Formula  Symmetry  Case  Functional  Result  measured
monoclinic YScAl2N4  C2/m  -  DSH  calculated max. energy gap near EF 2.254 eV; calculated HOMO-LUMO gap 2.254 eV  -
tetragonal ordered In0.75Ga0.25P  I-42m  neutral Cu_i, periodic cell with 32 atoms  LDA  calculated max. energy gap near EF 0.621 eV; calculated HOMO-LUMO gap 0.000 eV  In0.75Ga0.25P (P63mc): band gap 1.6 eV (nanostructure, 10 K, photoluminescence assigned to band-to-band emission)
orthorhombic Al6As5Sb  C222  neutral Sb_Al (next to 4 As), periodic cell with 24 atoms  HSE06  calculated max. energy gap near EF 0.489 eV; calculated HOMO-LUMO gap 0.000 eV  -
rhombohedral Pb8S3SeTe4  R-3m  -  PBEsol  calculated max. energy gap near EF 0.399 eV; calculated HOMO-LUMO gap 0.399 eV  -
orthorhombic MgInBr3  Pnma  neutral In_Mg, periodic cell with 40 atoms  r2SCAN  calculated max. energy gap near EF 0.893 eV; calculated HOMO-LUMO gap 0.193 eV  -
trigonal Hf2ZrSiC4  P3m1  Al_Si, substitution level 1/4  DD-RSH-CAM  calculated max. energy gap near EF 1.258 eV; calculated HOMO-LUMO gap 0.187 eV; total spin moment per cell 1 μB; largest local spin magnetic moment μ_spin 0.267 μB  -
monoclinic Hg3STe2  C2  Se_S, 25% Se-doped  DD-RSH-CAM+SOC  calculated max. energy gap near EF 1.562 eV; calculated HOMO-LUMO gap 1.562 eV  -
PdTl2Cl6  Fm-3m  Sn substituting for Tl, 1 in 8  HSE06  calculated max. energy gap near EF 1.708 eV; calculated HOMO-LUMO gap 0.000 eV  -
monoclinic MgZn5S4Se2  Cm  Ga_Zn (site 4 of 5), substitution level 1/10  HSE06  calculated max. energy gap near EF 2.285 eV; calculated HOMO-LUMO gap 0.000 eV  -
monoclinic RbK3Cu2As2  Pm  Ag_Cu, substitution level 1/8  DD-r²SCANH  calculated max. energy gap near EF 2.259 eV; calculated HOMO-LUMO gap 2.259 eV  -
tetragonal ordered Zr0.75Ti0.25O2  I-42m  neutral V_O (3-fold site), periodic cell with 24 atoms  PBE0  calculated max. energy gap near EF 3.018 eV; calculated HOMO-LUMO gap 2.167 eV  -
monoclinic PbAl2TiO6  C2/c  neutral V_Ti, periodic cell with 40 atoms  PBEsol  calculated max. energy gap near EF 1.957 eV; calculated HOMO-LUMO gap 0.289 eV  -
triclinic Cs3Ca3SeI8  P1  mid pair  HSE06  calculated max. energy gap near EF 2.942 eV; calculated HOMO-LUMO gap 2.942 eV  -
orthorhombic Ta2O5  Pmmn  Cr_Ta, 6.25% Cr-doped  HSE06  calculated max. energy gap near EF 2.363 eV; calculated HOMO-LUMO gap 2.363 eV; total spin moment per cell 1 μB  undoped Ta2O5 (phase not stated): band gap 4.2 eV (300 K)
InGa3Al4P8  P1  -  PBEsol  calculated max. energy gap near EF 1.357 eV; calculated HOMO-LUMO gap 1.357 eV  -
monoclinic HgZn2SSe2  Pm  neutral Hg_S (next to 3 Hg and 1 Zn), periodic cell with 24 atoms  AM05  calculated max. energy gap near EF 0.327 eV  -
VNbO4  Pmma  Co substituting for V, 1 in 4  HSE06  calculated max. energy gap near EF 0.852 eV; calculated HOMO-LUMO gap 0.708 eV; total spin moment per cell 8 μB; largest local spin magnetic moment μ_spin 2.678 μB  -
KBaHgSb  F-43m  neutral Ba vacancy, 32-atom cell  r²SCANh  calculated max. energy gap near EF 0.439 eV  -
Ba3V2O8  R-3m  As substituting for O (5-fold site), 1 in 16  TASK  calculated max. energy gap near EF 1.377 eV; calculated HOMO-LUMO gap 0.795 eV  undoped Ba3V2O8 (rhombohedral, R-3m): optical gap 4.0 eV (fundamental absorption boundary, optical absorption)
Ga5P3Se3  Pm  S substituting for Se (2-fold site), 1 in 9  DD-PBE0+SOC  calculated max. energy gap near EF 1.613 eV; calculated HOMO-LUMO gap 1.613 eV  -
MgHg2S3  Cmc21  I substituting for S (next to 3 Hg and 1 Mg), 1 in 18  PBEsol  calculated max. energy gap near EF 0.686 eV; calculated HOMO-LUMO gap 0.000 eV  -
monoclinic Sc2GaAlN4  C2/m  neutral V_N (next to 2 Al, 1 Ga and 3 Sc), periodic cell with 32 atoms  r²SCAN+SOC  calculated max. energy gap near EF 0.938 eV; calculated HOMO-LUMO gap 0.000 eV  -
Si5GeSn4  Imm2  neutral Sn-on-Si antisite (site 5 of 5), 30-atom cell  r2SCAN  calculated max. energy gap near EF 0.289 eV; calculated HOMO-LUMO gap 0.289 eV  -
orthorhombic CaPbHf2O6  Imm2  neutral Ca_Pb, periodic cell with 40 atoms  DD-RSH-CAM  calculated max. energy gap near EF 5.453 eV; calculated HOMO-LUMO gap 5.453 eV  -